Crystal, Space group, Case, Method, Remark, Result, observed
MoCoAl5, P4/mmm, -, PBEsol, -, lowest optical phonon frequency at Γ (imaginary shown as negative) 157.3 1/cm, -
D022 vanadium trialuminide, No. 139, (110) plane strained biaxially by -0.5%, MACE-MPA-0 (machine-learned potential), without LO-TO splitting, ω_max(Γ) 338 1/cm, -
Mg2Ti4CN, P-3m1, -, mBEEF, -, E_f -0.74 eV per atom, -
1T-TiSe2, P-3m1, -2.4% uniaxial strain along [1-100], LDA, -, average volume per atom 19.6 Å^3/atom, unstrained TiSe2 (P-3m1): volume = 21.60 Å³/atom (diffraction)
Rb4SeTe, R-3m, -1.2% biaxial strain in the (11-20) plane, PET-OMat-S+D3(BJ) (machine-learned potential), -, average volume per atom 45.8 Å^3/atom, -
Al1 Ga1 S2, No. 62, -, r2SCAN, -, volumetric mass density 3.073 g cm⁻³; mean NN distance 2.367 Å; a-axis lattice constant 6.075 Å; unit-cell parameter b 3.684 Å; lattice parameter c 15.53 Å; S-site bond distance averaged over the first neighbor shell 2.406 Å, -
Bi1 Li3 S4, No. 121, -, HSE06, -, computed Eg (direct) 2.188 eV; reciprocal of the direction-averaged inverse hole effective mass 0.669 m0; VRH shear modulus G 13.71 GPa; VRH Young's modulus 35.65 GPa; single-crystal elastic constant C11 39.25 GPa; single-crystal elastic constant C12 23.80 GPa, -
Al1 Mg6 Sn1, No. 123, -, PET-MAD-S 1.6 (machine-learned potential), -, lowest optical phonon frequency at Γ (imaginary shown as negative) 93.60 1/cm, -
BaSb₂O₆ (barium metaantimonate), No. 123, (001) plane strained biaxially by -1%, HSE06, -, lowest optical phonon frequency at Γ (imaginary shown as negative) 125.4 1/cm, -
Al2 Ga1 In3 P6, No. 12, -, r2SCAN, -, average DOS within approximately ±0.4 eV of the Fermi level 0.428 states/eV per atom, -
Mg8 O1 Te7, No. 156, -, PBEsol, -, vt (polycrystal) 1.763 km/s; Debye temperature from elastic constants 191.7 K, -
SiGe, R-3m, -, r2SCAN, -, computed E_gap 0.64 eV, "Si0.5Ge0.5 (alloy, amorphous): optical gap = 1.43 eV (film, hydrogenated a-Si,Ge:H, about 50 at.% Ge, magnetron sputtered, Tauc plot)"
SrAg2Se2, P-3m1, -, PBEsol, -, E_f -0.86 eV per atom, -
As1 Ga6 P2 Sb3, No. 12, -, HSE06, -, E_f 0.00 eV per atom, -
V3Nb3Ir2, R32, -, r2SCAN+rVV10, "doubtful: the average over energy may be far from the value at the Fermi level itself, and can even change the other way", average DOS within approximately ±0.2 eV of the Fermi level 0.596 states/eV per atom, -
F6 Mn2 Sr1, No. 162, -, BEEF-vdW, -, E_f -3.08 eV per atom, -
C4 Si1 Ta2 Ti1, No. 156, -, PET-OMAD-S (machine-learned potential), -, bulk modulus B 196 GPa, -
Al4 As1 In1 Sb4, No. 160, -, HSE06, without LO-TO splitting, ω_max(Γ) 359 1/cm, -
Cd1 S4 Zn3, No. 160, P = 1.5 GPa, r2SCAN, -, ΔV/V -1.976 %, -
Au1 C1 Nb2, No. 194, -, PBEsol, -, "single-crystal elastic constant C33 338.2 GPa; single-crystal elastic constant C44 72.47 GPa; Voigt-Reuss-Hill Poisson ratio ν_VRH 0.326; speed of sound (longitudinal, polycrystalline) 5.390 km/s; vt (polycrystal) 2.739 km/s; Debye temperature from elastic constants 373.7 K", -
KNaCuAs, Ama2, -, B1WC, -, ΔH_mix relative to Na₂CuAs (Cmcm) and K₂CuAs (Cmcm) 30.79 meV per atom, -
α-mercury(II) sulfide, -, -, rVV10, -, lowest optical phonon frequency at Γ (imaginary shown as negative) 35.16 1/cm, -
rhombohedral lanthanum gallium oxide, -, -, r2SCAN, -, lowest optical phonon frequency at Γ (imaginary shown as negative) 36.89 1/cm, -
Cd4 Mg2 Se5 Te1, No. 156, P = 0.5 GPa, GW (G₀W₀@r2SCAN), -, computed Eg (direct) 1.360 eV, -